DFT results

GGA-PBE run on bütschliite K2CaC2O6, under biaxial strain of -1.5% in the (0001) plane, other dimensions fixed finished: strain energy = 3.543 meV per atom, mean in-plane stress (negative in compression) = -2.331 GPa
LDA run on Al2 As1 Ga2 Sb3 [R3m, rhombohedral], uniaxial strain ε = -0.75% along [0001] finished: hole conductivity effective mass (directional harmonic mean) = 0.110 m_0, strain energy = 0.503 meV per atom, uniaxial tensile stress (negative in compression) = -0.812 GPa
r²SCAN run on Hf1 O8 Sn3 [C222, orthorhombic] finished: lowest Γ-point phonon frequency excluding acoustic modes (imaginary reported as negative) = 105.8 cm^-1, average electronic part of the relative permittivity = 3.758, n_avg (long-wavelength limit, mean over directions) = 1.938
GGA-PBEsol run on Cu2 Ga1 In1 O4 [C2/m, monoclinic] finished: heat of formation = -1.24 eV per atom
MACE-MPA-0 (machine-learned potential) run on MgZnO2 [R-3m], +0.5% uniaxial strain along [11-20] finished: cell volume per atom = 10.0 Å³/atom
GFN1-xTB (tight binding) run on 4H-Ag finished: cell volume per atom = 18.9 Å³/atom; vs observed: volume 18.04 Å³/atom (diffraction)
r²SCAN run on C8 Nb5 Ta3 [P3m1, trigonal], lattice parameters set to Ta3Nb5N8 values finished: density of states within about 0.4 eV of the Fermi energy = 0.670 states/eV per atom
r²SCAN run on AlB2-type YSi2 finished: cell volume per atom = 19.1 Å³/atom; vs observed: volume 17.71 Å³/atom (diffraction)